Computed values

Crystal & Symmetry & Theory & Remark & Result & experiment \\
\hline
Cs$_2$K$_7$Ti$_4$HF$_{26}$ & Cm, monoclinic & r2SCAN meta-GGA & - & average volume per atom 17.2 Å3/atom & - \\
Y$_2$ScH$_6$ & I4/mmm, tetragonal & r2SCAN meta-GGA & - & magnetization M 0.00 Bohr magnetons per atom & - \\
ZrO2 & P-62m & r2SCAN meta-GGA & - & magnetization M 0.00 Bohr magnetons per atom & - \\
YMo$_2$N$_5$ & Pbcn, orthorhombic & r2SCAN meta-GGA & - & magnetization M 0.00 Bohr magnetons per atom & - \\
BaAl2ZrO6 & C2/c & r2SCAN meta-GGA & - & calculated direct gap E$_g$^dir 5.54 eV & - \\
Pb$_2$ZrO$_5$ & P2$_1$/c, monoclinic & r2SCAN+rVV10 & - & average volume per atom 14.1 Å3/atom & - \\
SnP2S6 & R3 & G0W0 with the Bethe-Salpeter equation (from r2SCAN) & estimated for the indirect exciton, with the direct one at 2.43 eV & calculated optical energy gap from BSE on top of G0W0 2.14 eV & band gap = 2.3 eV (layered rhombohedral R3, single crystal, UV-Vis-NIR transmission) \\
Li$_3$Fe$_4$As$_3$P & P4mm, tetragonal & r2SCAN meta-GGA & - & calculated density 4.67 g/cm^3; decomposition energy (negative if stable) 62 meV per atom; atomisation energy per atom 3.64 eV atom⁻¹; density of states at the Fermi level 0.18 per eV per atom & - \\
CuCd$_3$O$_4$ & P$\bar{4}$m2, tetragonal & r2SCAN+U & - & average volume per atom 14.2 Å3/atom & - \\
Na$_3$Os$_5$Pb$_2$ & P4/nmm, tetragonal & r2SCAN meta-GGA & - & calculated density 9.66 g/cm^3; decomposition energy (negative if stable) 269 meV per atom; atomisation energy per atom 4.81 eV atom⁻¹; density of states at the Fermi level 0.53 per eV per atom & - \\
CuGaGeP$_3$ & P$\bar{1}$, triclinic & r2SCAN+rVV10 & - & density of states at the Fermi level 0.15 per eV per atom & - \\
W$_2$FeSn & I4/mmm, tetragonal & r2SCAN meta-GGA & - & average volume per atom 17.0 Å3/atom & - \\
trigonal Pr2PtGeRu2O12 & No. 149 & r2SCAN+rVV10 & - & formation energy per atom -1.92 eV atom⁻¹ & - \\
Al$_3$BC$_3$ & P6$_3$/mmc, hexagonal & derived from HSE06 under pressure (with r2SCAN's cells and pressures) & - & absolute value of dE_g/d ln V in HSE06 0.74 eV & - \\
HoVO$_4$ (holmium orthovanadate) & P2$_1$/c, monoclinic & HSE06 hybrid DFT & 4f levels left out & calculated direct gap E$_g$^dir 4.93 eV & HoVO4 (I41/amd): band gap = 3.79 eV (optical absorption) \\
YTiRuO$_6$ & P$\bar{3}$1c, trigonal & r2SCAN meta-GGA & - & E(lowest non-FM order) − E(FM) -15 meV per magnetic atom & - \\